{"compound": "Ge2Sn", "space_group": "P-3m1, trigonal", "method": "DFT (LDA)", "average DOS within approximately ±0.2 eV of the Fermi level [states/eV per atom]": 0.109}
{"compound": "β-Si3N4", "method": "PET-MAD-S 1.6+D3(BJ) (machine-learned potential)", "average volume per atom [Å^3/atom]": 10, "lab value": "volume 10.39 Å³/atom (150 K, diffraction)"}
{"compound": "InGaSb2", "space_group": "P3m1, trigonal", "system": "(11-20)-oriented surface, 4.5 Å film", "method": "DFT (PBEsol)", "E_vac − E_CBM [eV]": 3.8}
{"compound": "HfSSe", "space_group": "P3m1, trigonal", "method": "PBE0", "calculated largest E_g near the Fermi energy [eV]": 1.558, "calculated energy of the lowest unoccupied state relative to the highest occupied state [eV]": 1.558}
{"compound": "Ti2CuAl", "space_group": "Pmmm, orthorhombic", "system": "(110)-oriented surface, 9.2 Å film", "method": "DFT (r2SCAN)", "surface energy [J m⁻²]": 1.9}
{"compound": "CaAu2Cd", "space_group": "Fm-3m, cubic", "system": "Zn_Au, 1 in 16", "method": "DFT (r2SCAN)", "average DOS within approximately ±0.4 eV of the Fermi level [states/eV per atom]": 0.361}
{"compound": "BiSb5Te9", "space_group": "Cm", "system": "sheet, 1 layer", "method": "PET-OMat-S+D3(BJ) (machine-learned potential)", "cleavage energy [J m⁻²]": 0.4}
{"compound": "GeSiCSn", "space_group": "P3m1, trigonal", "method": "MACE-MPA-0 (machine-learned potential)", "average volume per atom [Å^3/atom]": 19}
{"compound": "CsCl-type CoSi", "space_group": "Pm-3m", "system": "(110) surface, 7.8 Å film", "method": "DFT (LDA)", "net magnetization [μ_B/atom]": 0.0}
{"compound": "MoRu", "space_group": "P-6m2", "system": "(11-20) surface, 6.8 Å film", "method": "r2SCAN+SOC", "work function Φ [eV]": 4.1}
{"compound": "KInTe2", "space_group": "I4/mcm, tetragonal", "system": "(101)-oriented surface, 5.7 Å film", "method": "DFT (PBE)", "average nearest-neighbor distance [Å]": 3.020, "film thickness t from the outermost nuclear positions [Å]": 4.156, "closest atom–atom distance [Å]": 2.831}
{"compound": "Tl3Zn", "space_group": "Imm2, orthorhombic", "method": "PET-MAD-S 1.6 (machine-learned potential)", "enthalpy of formation [eV per atom]": 0.1}
{"compound": "Y2Sc3In3N8", "space_group": "Pmm2", "method": "DFT (PBE)", "remark": "doubtful", "mean clamped-ion dielectric constant": 9.902, "isotropically averaged refractive index n(λ → ∞)": 3.147}
{"compound": "zinc-blende GaBi", "space_group": "F-43m", "system": "(110) surface, 11.2 Å film", "method": "MACE-MPA-0 (machine-learned potential)", "surface energy [J m⁻²]": 0.3}
{"compound": "Cu3P", "space_group": "P-3c1, trigonal", "system": "V_Cu⁰ (next to 9 Cu and 3 P), 24-atom cell, P-rich", "method": "PET-MAD-S 1.6 (machine-learned potential)", "formation energy E_f [eV]": -0.1}
{"compound": "Li5TlIn", "space_group": "R3m", "system": "Sn substituting for Tl, 1 in 4", "method": "DFT (PBE)", "energy of substitution [eV]": -0.6}